Simulation summary

Formula & Space group & experimental value & Method & Result \\
\hline
cubic elpasolite Cs2F6NaY & - & a = 9.057 Å (powder X-ray diffraction) & HSE06 & crystallographic density Dx 4.321 g/cm³; average nearest-neighbour interatomic distance 2.405 angstrom; unit-cell edge length a 9.109 angstrom; avg. NN distance at the F site (2 neighbors) 2.277 angstrom \\
TiReSSe3 & P3m1 & - & r²SCAN+rVV10 & crystallographic density Dx 6.763 g/cm³; average nearest-neighbour interatomic distance 2.486 angstrom; unit-cell edge length a 3.475 angstrom; c-axis length 11.81 angstrom; avg. NN distance at the Re site (6 neighbors) 2.464 angstrom \\
Ba2O7P2 & #12 & Ba2O7P2 (phase not stated): density = 3.9 g/cm³ (listed as specific gravity) & r2SCAN & crystallographic density Dx 4.057 g/cm³; average nearest-neighbour interatomic distance 1.737 angstrom; unit-cell edge length a 7.492 angstrom; b lattice parameter 10.09 angstrom; c-axis length 4.909 angstrom; ∠(a, c) of the conventional cell 98.26 degrees \\
L12 Cu3Pt & - & a = 3.682 Å (ordered Cu3Au type) & r2SCAN & crystallographic density Dx 12.76 g/cm³; average nearest-neighbour interatomic distance 2.608 angstrom; unit-cell edge length a 3.689 angstrom; avg. NN distance at the Pt site (12 neighbors) 2.608 angstrom \\
GaMg7 & #187 & - & r2SCAN & crystallographic density Dx 2.324 g/cm³; average nearest-neighbour interatomic distance 3.081 angstrom; avg. NN distance at the Ga site (12 neighbors) 3.111 angstrom \\
Cu2Ga2STe3 & #5 & - & r2SCAN & crystallographic density Dx 5.678 g/cm³; average nearest-neighbour interatomic distance 2.413 angstrom; unit-cell edge length a 12.95 angstrom; b lattice parameter 5.866 angstrom; c-axis length 5.848 angstrom; ∠(a, c) of the conventional cell 116.2 degrees \\
Ta2TiW & #5 & - & PBEsol & crystallographic density Dx 14.72 g/cm³; average nearest-neighbour interatomic distance 2.723 angstrom; mean W–neighbor distance (8 nearest neighbors) 2.750 angstrom; mean Ta–neighbor distance (8 nearest neighbors) 2.811 angstrom \\
AgHg2GaTe4 & I-42m & - & r2SCAN & crystallographic density Dx 6.841 g/cm³; average nearest-neighbour interatomic distance 2.714 angstrom; unit-cell edge length a 6.462 angstrom; c-axis length 12.66 angstrom; avg. NN distance at the Hg site (4 neighbors) 2.840 angstrom \\
Ag2AsBa4P & #10 & - & r2SCAN & crystallographic density Dx 4.584 g/cm³; average nearest-neighbour interatomic distance 3.311 angstrom; unit-cell edge length a 8.257 angstrom; b lattice parameter 4.765 angstrom; c-axis length 8.478 angstrom; ∠(a, c) of the conventional cell 108.9 degrees \\
Mo3Cu & Immm & - & r2SCAN & crystallographic density Dx 9.847 g/cm³; average nearest-neighbour interatomic distance 2.626 angstrom; unit-cell edge length a 3.270 angstrom; b lattice parameter 4.277 angstrom; c-axis length 8.474 angstrom; avg. NN distance at the Cu site (14 neighbors) 2.864 angstrom \\
CdK2NiS4Sr & #8 & - & PBEsol & crystallographic density Dx 3.391 g/cm³; average nearest-neighbour interatomic distance 2.604 angstrom; unit-cell edge length a 15.79 angstrom; b lattice parameter 4.055 angstrom; c-axis length 7.669 angstrom; ∠(a, c) of the conventional cell 111.9 degrees \\
AlLuN4Sc2 & #160 & - & r2SCAN & crystallographic density Dx 6.516 g/cm³; average nearest-neighbour interatomic distance 2.210 angstrom; unit-cell edge length a 3.159 angstrom; c-axis length 30.77 angstrom; avg. NN distance at the Lu site (6 neighbors) 2.301 angstrom \\
Co2P2Sr & #154 & - & r2SCAN & crystallographic density Dx 5.518 g/cm³; average nearest-neighbour interatomic distance 2.333 angstrom; unit-cell edge length a 6.447 angstrom; c-axis length 6.708 angstrom; avg. NN distance at the Co site (4 neighbors) 2.222 angstrom \\
InGa2AlAs4 & R3m & - & r2SCAN & crystallographic density Dx 4.990 g/cm³; average nearest-neighbour interatomic distance 2.472 angstrom; unit-cell edge length a 4.083 angstrom; c-axis length 40.16 angstrom; avg. NN distance at the As site (4 neighbors) 2.505 angstrom \\
BaAgBiS3 & P21/m & - & HSE06 & crystallographic density Dx 5.774 g/cm³; average nearest-neighbour interatomic distance 2.743 angstrom; unit-cell edge length a 8.574 angstrom; b lattice parameter 4.163 angstrom; c-axis length 9.172 angstrom; ∠(a, c) of the conventional cell 104.8 degrees \\
Br6Na2Ru & #148 & - & r²SCAN+rVV10 & crystallographic density Dx 4.207 g/cm³; average nearest-neighbour interatomic distance 2.592 angstrom; unit-cell edge length a 6.999 angstrom; c-axis length 17.49 angstrom; avg. NN distance at the Na site (6 neighbors) 2.941 angstrom \\
Al2InNi3 & #166 & - & r2SCAN & crystallographic density Dx 6.864 g/cm³; average nearest-neighbour interatomic distance 2.517 angstrom; unit-cell edge length a 4.866 angstrom; c-axis length 12.20 angstrom; avg. NN distance at the Al site (16 neighbors) 2.915 angstrom \\
Mn2GaGe & Fm-3m & - & r2SCAN & crystallographic density Dx 7.107 g/cm³; average nearest-neighbour interatomic distance 2.675 angstrom; unit-cell edge length a 6.177 angstrom; avg. NN distance at the Mn site (8 neighbors) 2.675 angstrom \\
As2LuP & #6 & - & r2SCAN & crystallographic density Dx 7.289 g/cm³; average nearest-neighbour interatomic distance 2.485 angstrom; unit-cell edge length a 3.925 angstrom; b lattice parameter 3.875 angstrom; c-axis length 5.635 angstrom; ∠(a, c) of the conventional cell 109.0 degrees \\
BaO6SrZr2 & #44 & - & r2SCAN & crystallographic density Dx 5.803 g/cm³; average nearest-neighbour interatomic distance 2.203 angstrom; unit-cell edge length a 5.890 angstrom; b lattice parameter 8.287 angstrom; c-axis length 5.902 angstrom; avg. NN distance at the Sr site (5 neighbors) 2.657 angstrom \\
As2F2O6Sn & #164 & - & HSE06+D3 & crystallographic density Dx 4.066 g/cm³; average nearest-neighbour interatomic distance 1.692 angstrom; unit-cell edge length a 5.561 angstrom; avg. NN distance at the Sn site (6 neighbors) 2.014 angstrom \\
AgCu3O2 & #3 & - & r2SCAN & crystallographic density Dx 6.542 g/cm³; average nearest-neighbour interatomic distance 1.873 angstrom; unit-cell edge length a 4.372 angstrom; b lattice parameter 4.224 angstrom; c-axis length 9.173 angstrom; ∠(a, c) of the conventional cell 98.00 degrees \\
Pb3Se4 & C2/m & - & r2SCAN & crystallographic density Dx 7.311 g/cm³; average nearest-neighbour interatomic distance 2.907 angstrom; unit-cell edge length a 15.52 angstrom; b lattice parameter 4.192 angstrom; c-axis length 7.238 angstrom; ∠(a, c) of the conventional cell 115.2 degrees \\
CuInMn2S4 & #121 & - & HSE06 & crystallographic density Dx 3.957 g/cm³; average nearest-neighbour interatomic distance 2.388 angstrom; unit-cell edge length a 5.579 angstrom; c-axis length 11.23 angstrom; avg. NN distance at the S site (4 neighbors) 2.422 angstrom \\
Au5Tl & #65 & - & r2SCAN & crystallographic density Dx 17.54 g/cm³; average nearest-neighbour interatomic distance 2.914 angstrom; unit-cell edge length a 4.199 angstrom; b lattice parameter 12.98 angstrom; c-axis length 4.131 angstrom; avg. NN distance at the Au site (12 neighbors) 2.979 angstrom \\
AsBiCa4Mg2Sb2 & #6 & - & PBEsol & crystallographic density Dx 4.363 g/cm³; average nearest-neighbour interatomic distance 2.869 angstrom; unit-cell edge length a 7.541 angstrom; b lattice parameter 4.553 angstrom; c-axis length 8.174 angstrom; ∠(a, c) of the conventional cell 92.95 degrees \\
Al3AuHf3Si2 & #189 & - & r2SCAN & crystallographic density Dx 9.495 g/cm³; average nearest-neighbour interatomic distance 2.632 angstrom; unit-cell edge length a 6.817 angstrom; c-axis length 3.778 angstrom; avg. NN distance at the Au site (9 neighbors) 2.653 angstrom \\
In4AlSb5 & I-4 & - & r2SCAN & crystallographic density Dx 5.359 g/cm³; average nearest-neighbour interatomic distance 2.756 angstrom; unit-cell edge length a 10.24 angstrom; c-axis length 6.477 angstrom; avg. NN distance at the Al site (4 neighbors) 2.683 angstrom \\
NiSc2Tl & #123 & - & r2SCAN & crystallographic density Dx 7.626 g/cm³; average nearest-neighbour interatomic distance 2.848 angstrom; unit-cell edge length a 3.261 angstrom; c-axis length 7.229 angstrom; avg. NN distance at the Tl site (12 neighbors) 3.167 angstrom \\
NbO7Sc2Ti & #8 & - & r2SCAN & crystallographic density Dx 3.843 g/cm³; average nearest-neighbour interatomic distance 1.919 angstrom; unit-cell edge length a 6.303 angstrom; b lattice parameter 8.967 angstrom; c-axis length 5.323 angstrom; ∠(a, c) of the conventional cell 100.1 degrees \\
SrMgCdAs2O8 & R3 & - & r2SCAN & crystallographic density Dx 5.084 g/cm³; average nearest-neighbour interatomic distance 1.845 angstrom; unit-cell edge length a 5.163 angstrom; c-axis length 21.32 angstrom; mean Mg–neighbor distance (6 nearest neighbors) 2.110 angstrom; mean Cd–neighbor distance (6 nearest neighbors) 2.288 angstrom \\
InNiTi & #189 & - & r2SCAN & crystallographic density Dx 7.754 g/cm³; average nearest-neighbour interatomic distance 2.617 angstrom; unit-cell edge length a 7.135 angstrom; c-axis length 3.226 angstrom; mean In–neighbor distance (4 nearest neighbors) 2.576 angstrom \\